Computed values

Cr2TeO6 [P42/mnm], (001) surface, 13.7 Å film / PBEsol / largest spin moment on one atom 2.193 μB
cubic CsVF3 / PBEsol / largest spin moment on one atom 2.366 μB
Sr2CoOsO6 [I4/m], (100) surface, 5.5 Å film / r2SCAN / largest spin moment on one atom 2.659 μB
cubic MgTl2MnF6 [Fm-3m, no. 225] / r2SCAN / largest spin moment on one atom 4.453 μB
rhombohedral ScVO3 (10-11) [R-3, no. 148], 8.5 Å thin film / HSE06 / largest spin moment on one atom 1.645 μB
rhombohedral NaNdSe2 (11-20) [R-3m, no. 166], 4.2 Å thin film / PBEsol+SOC / largest spin moment on one atom 2.878 μB / largest orbital moment on one atom, in size 1.835 μB
cubic MnTiF6 (001) [Fm-3m, no. 225], 4.0 Å thin film / r2SCAN+rVV10 / largest spin moment on one atom 4.315 μB
LiMnO2 [Fddd] / r2SCAN / largest spin moment on one atom 3.371 μB; vs experiment: LiMnO2 (Pmmn): ordered moment 3.69 μB (for Mn, 11 K, neutron powder diffraction)